1. CdSn3O4, nanosheet: PW91 (remark: doubtful) electron affinity χ 3.51 eV
2. ZnSiO3 in Pbcm: SevenNet-l3i5 (machine-learned potential) formation energy -2.24 eV/atom; vs observed: ZnSiO3 (phase not stated): formation enthalpy -1260 kJ/mol (298 K)
3. 2H-tungsten diselenide, (0001) biaxial strain, ε = -3%: GFN1-xTB (tight binding) volume 17.9 Å^3/atom; vs observed: unstrained WSe2 (P63/mmc): volume 20.26 Å³/atom (diffraction)
4. scandium(III) selenide (Sc2Se3) in Pnma, (100) biaxial strain, ε = +2%: PET-OMat-S (machine-learned potential) E_strained − E_unstrained 6.059 meV per atom, average of the two in-plane principal stresses (tension taken as positive) 2.188 GPa
5. hafnium titanate (HfTiO4) in I-4m2, (001) biaxial strain, ε = +0.8%: LDA calculated bandgap 2.17 eV; vs observed: HfTiO4 (orthorhombic, Pbcn): optical gap 3.42 eV (film, annealed, indirect allowed transition, XPS Hf:Ti 0.38:0.62, optical absorption)
6. CoNi2Cu2 in R3m, 5 GPa: GGA-PBEsol volume strain εV -2.289 %
7. In2GaAlO6 in Cm: MACE-MPA-0 (machine-learned potential) formation energy -2.04 eV/atom
8. zinc oxide (ZnO): GGA-PBE (remark: doubtful) average high-frequency dielectric constant 5.494, polarization-averaged long-wavelength refractive index 2.344; vs observed: electronic permittivity 3.72 (wurtzite, low temperature), refractive index 2 (wurtzite, 300 K)
9. Cu6SeS5 in Cm, (010) biaxial strain, ε = -0.8%: PET-OMat-S (machine-learned potential) E_strained − E_unstrained 0.843 meV per atom, average of the two in-plane principal stresses (tension taken as positive) -0.961 GPa
10. TiSnSe4 in Imma: GGA-PBEsol formation energy -0.69 eV/atom
11. ilmenite-type magnesium metastannate in R-3, (0001) biaxial strain, ε = -0.5%: GGA-PBEsol volume 11.3 Å^3/atom
12. Ge3C in P-3m1: GFN1-xTB (tight binding) C11 79.81 GPa, C12 42.40 GPa, C13 30.17 GPa, C33 163.9 GPa, C44 17.15 GPa
13. BST50 (BaSrTi2O6) in P4/mmm, [110]–[001] shear strain: +3%: GLLB-SC (remark: doubtful) mh* (harmonic average over directions) 1.376 m_0
14. NiAu2Sn in F-43m: r²SCAN calculated bandgap 0.00 eV
15. Mg3CdO4 in Pm-3m: HSE06@PBE calculated bandgap 2.68 eV
16. Pt2Ge in P63/mmc: PET-OMAD-S (machine-learned potential) volume 15.2 Å^3/atom
17. ScCrH2 in Pmmm, in the ScVH2 lattice: GGA-PBEsol net spin moment 0.47 Bohr magnetons per atom
18. tetrairon nitride (Fe4N) in P-43m: LDA DOS within ~0.2 eV of EF 1.443 states/eV per atom, spin polarization near the Fermi level -39.80 %, largest single-site spin moment (m_max) 1.646 Bohr magnetons; vs observed: Fe4N (E2_1 cubic, Pm-3m): ordered moment 2.01 μB (for Fe, 3c site)
19. 2H-silicon carbide, -1.5% uniaxial deformation along [11-20], cell otherwise fixed: GFN1-xTB (tight binding) wavenumber of the lowest-lying optical phonon at the Brillouin zone centre (negative if imaginary) 233.1 cm^-1
20. LiLa2FeO6 in R-3, (0001) biaxial strain, ε = -1.2%: HSE (remark: doubtful: the step to a band edge, which was taken from another method's bands, may not hold here) calculated bandgap 2.63 eV
21. Li4AlGa3O8 in P-3m1: MACE-MPA-0 (machine-learned potential) formation energy -2.08 eV/atom
22. manganese diboride (MnB2) in P6/mmm, biaxially strained by +2.25% in the (0001) plane, cell otherwise fixed: GGA-PBEsol DOS within ~0.4 eV of EF 0.257 states/eV per atom, largest single-site spin moment (m_max) 2.249 Bohr magnetons, average of the two in-plane principal stresses (tension taken as positive) 15.31 GPa; vs observed: unstrained MnB2 (P6/mmm): ordered moment 2.6 μB (powder, for Mn, neutron diffraction)
23. V2Te3 in R-3: GGA-PBE volume 25.0 Å^3/atom
24. B2 PdIn, -1.5% uniaxial deformation along [001], cell otherwise fixed: PET-MAD-S 1.6 (machine-learned potential) (remark: without LO-TO splitting) highest optical phonon frequency at Γ 140 cm^-1
25. Ge7C in P3m1: GFN1-xTB (tight binding) DOS within ~0.2 eV of EF 0.130 states/eV per atom, C11 109.2 GPa, C12 100.7 GPa, C13 58.08 GPa, C33 158.6 GPa, C44 24.06 GPa
26. SnSi7C8 in P3m1, (0001) biaxial strain, ε = +2.4%: GFN1-xTB (tight binding) volume 12.0 Å^3/atom
27. zirconium disulfide (ZrS2), nanosheet, in-plane uniaxial ε = +1.2%, ⊥ shortest lattice translation: GGA-PBEsol VBM depth below vacuum 6.36 eV
28. SnZn3S4 in Cmmm: GGA-PBEsol theoretical density 5.228 g/cm³, average nearest-neighbor distance 2.536 angstrom, a-axis length 7.378 angstrom, lattice parameter b 10.34 angstrom, cell length c 3.689 angstrom, ⟨dNN⟩ (Zn site, 6-fold coordination) 2.566 angstrom
29. purple gold (AuAl2), +1% strain applied along the [111] axis: LDA (VWN) DOS within ~0.2 eV of EF 0.307 states/eV per atom, mean magnitude of the group velocity on the Fermi surface 10.83 10⁵ m/s
30. CdHgTe2 in R3m, -0.5% strain applied along the [1-100] axis: Stillinger-Weber (force field) volume 33.8 Å^3/atom
31. SrAl2ZrO6 in R32, 12 GPa: PBE0@PBE calculated minimum vertical band gap 6.361 eV
32. Pb2SnTiO6 in Fm-3m, (001) biaxial strain, ε = -1.5%: r2SCAN+SOC mh* (harmonic average over directions) 0.506 m_0, E_strained − E_unstrained 6.175 meV per atom, average of the two in-plane principal stresses (tension taken as positive) -5.285 GPa